PET-OMat-S (machine-learned potential) predicts that Al3BN4 (P3m1) (under 4 GPa) has a V/N of 9.4 Å³ per atom.

GW (G₀W₀@PBE) predicts that MgZn3O4 (I-42m) (+1.5% biaxial strain in the (001) plane) has a calculated Eg^dir of 2.592 eV. Experimentally, Mg0.25Zn0.75O (alloy, wurtzite, P63mc) has a band gap of 3.8 eV (film, 300 K, optical absorption).

PBE+D3(BJ) predicts that Ga2TeSe (P-3m1) (+0.75% axial strain in the [1-100] direction) has an elastic strain energy of 0.297 meV per atom and an applied uniaxial stress (σ > 0 for tension) of 0.545 GPa.

PET-MAD-S 1.6 (machine-learned potential) predicts that 14H-SiC (P3m1) (-1.6% uniaxial strain along [11-20]) has an elastic strain energy of 3.670 meV per atom and an applied uniaxial stress (σ > 0 for tension) of -7.118 GPa.

DFT-PBEsol gives a 2D slab of WTe2 (tungsten ditelluride) a mean in-plane stiffness (2D Young's modulus) of 94.84 N/m.

PET-OMat-S (machine-learned potential) gives PtPdAuCd (P2/m) (+3% (001) biaxial strain) an elastic strain energy of 17.83 meV per atom and a direction-averaged in-plane stress σip (positive for tension) of 5.171 GPa.

DFT (LDA) predicts that antifluorite beryllium carbide has a shear modulus (VRH average) of 246.8 GPa, a Young's modulus (Voigt–Reuss–Hill average) of 535.9 GPa, an elastic stiffness c11 of 600.7 GPa, an elastic stiffness c12 of 23.05 GPa and an elastic stiffness c44 of 222.2 GPa. When it is measured, the Young's modulus is 314.4 GPa (CaF2 type).

DFT-PBE gives B2 LaMg (Pm-3m) (+1% biaxial (110) strain at constant perpendicular cell length) an average nearest-neighbor distance of 3.446 Å, a distance from magnesium to the closest atom in its first coordination shell of 3.446 Å and a d_max from Mg to its first coordination shell of 3.468 Å.